DFT results

Formula & Symmetry & System & Functional & Result & experiment \\
\hline
orthorhombic MgSeO4 & Cmcm & - & GGA-PBE & cell parameter a 5.497 angstrom; unit-cell edge length b 8.342 angstrom; c-axis lattice parameter 6.681 angstrom & - \\
MgAl2H8 & - & sheet & r²SCAN & cell parameter a 5.213 angstrom; thickness between the outermost atoms 6.729 angstrom & - \\
orthorhombic Na2LiGaAs2 & Cmce & Sn replacing As (site 1 of 2), sublattice concentration 1/8 & GGA-PBE & cell parameter a 12.27 angstrom; unit-cell edge length b 14.45 angstrom; c-axis lattice parameter 5.939 angstrom; mean distance between the dopant and its 4 nearest neighbours 2.807 angstrom; change in average atomic volume 2.871 % & - \\
CdZnSeTe & P3m1 & Ag substituting for Cd (next to 4 Te), 1 in 8 & GGA-PBEsol & cell parameter a 4.234 angstrom; c-axis lattice parameter 14.20 angstrom; mean distance between the dopant and its 4 nearest neighbours 2.688 angstrom; change in average atomic volume -1.162 % & - \\
hexagonal WCu5 & P6322 & Nb replacing W, 16.7% Nb doping & GGA-PBEsol & cell parameter a 4.459 angstrom; c-axis lattice parameter 8.550 angstrom; mean distance between the dopant and its 12 nearest neighbours 2.611 angstrom; change in average atomic volume 0.475 % & - \\
monoclinic YGe3 & C2/c & Lu replacing Y, sublattice concentration 1/8 & r²SCAN & cell parameter a 4.003 angstrom; unit-cell edge length b 21.01 angstrom; c-axis lattice parameter 3.906 angstrom; mean distance between the dopant and its 10 nearest neighbours 3.009 angstrom; change in average atomic volume -0.648 % & - \\
monoclinic HfTiSe2Te2 & Pm & - & r²SCAN+D3(BJ) & cell parameter a 6.445 angstrom; unit-cell edge length b 3.754 angstrom; c-axis lattice parameter 6.504 angstrom & - \\
trigonal TiMo3CN3 & P3m1 & O replacing C, sublattice concentration 1/4 & GGA-PBEsol & cell parameter a 2.849 angstrom; c-axis lattice parameter 11.19 angstrom; mean distance between the dopant and its 6 nearest neighbours 2.211 angstrom; change in average atomic volume 0.010 % & - \\
β-SbO2 & - & - & GGA-PBEsol & cell parameter a 12.07 angstrom; unit-cell edge length b 4.870 angstrom; c-axis lattice parameter 5.407 angstrom; mass per unit volume 6.647 g/cm^3; average nearest-neighbour interatomic distance 2.006 angstrom; conventional-cell β 104.7 ° & a = 12.061, b = 4.836, c = 5.383 Å (single crystal, single-crystal X-ray diffraction, on the paper's own axes); SbO2 (cervantite, Pna21): density = 6.64 g/cm³ \\
trigonal Sc2InN3 & P-3m1 & Hg replacing In, +3% biaxial strain in the (0001) plane (cubic {111}), 1 in 4 substituted & DFT-LDA & cell parameter a 3.287 angstrom; c-axis lattice parameter 7.576 angstrom; mean distance between the dopant and its 6 nearest neighbours 2.398 angstrom; change in average atomic volume 0.114 % & - \\
oP10-FeB4 & - & - & GGA-PBE & cell parameter a 4.521 angstrom; unit-cell edge length b 5.282 angstrom; c-axis lattice parameter 3.006 angstrom & a = 4.579, b = 5.298, c = 2.999 Å (orthorhombic Pnnm, single crystal X-ray diffraction, on the paper's own axes) \\
orthorhombic TiTaSi4 & F222 & - & GGA-PBE & cell parameter a 4.813 angstrom; unit-cell edge length b 8.328 angstrom; c-axis lattice parameter 8.635 angstrom & - \\
tetragonal TiN & I4/mmm & C replacing N, 12.5% C doping, -0.75% biaxial strain in the (001) plane & GGA-PBEsol & cell parameter a 2.951 angstrom; c-axis lattice parameter 4.233 angstrom; mean distance between the dopant and its 6 nearest neighbours 2.083 angstrom; change in average atomic volume 0.324 % & - \\
hexagonal Ta2NbN3 & P-62m & Sb replacing Nb, sublattice concentration 1/6 & GGA-PBEsol & cell parameter a 5.214 angstrom; c-axis lattice parameter 5.860 angstrom; mean distance between the dopant and its 6 nearest neighbours 2.307 angstrom; change in average atomic volume 2.216 % & - \\
triclinic MnAlO3 & P-1 & Sn replacing Mn, sublattice concentration 1/6 & r²SCAN & cell parameter a 4.856 angstrom; unit-cell edge length b 4.953 angstrom; c-axis lattice parameter 5.241 angstrom; mean distance between the dopant and its 5 nearest neighbours 2.048 angstrom; change in average atomic volume 2.524 % & - \\
orthorhombic SrNiO2 & Cmcm & - & GGA-PBEsol & cell parameter a 3.655 angstrom; unit-cell edge length b 16.09 angstrom; c-axis lattice parameter 3.701 angstrom; mass per unit volume 5.444 g/cm^3; average nearest-neighbour interatomic distance 2.011 angstrom; shortest interatomic distance 1.862 angstrom & a = 3.581, b = 16.362, c = 3.915 Å (diffraction, on the paper's own axes) \\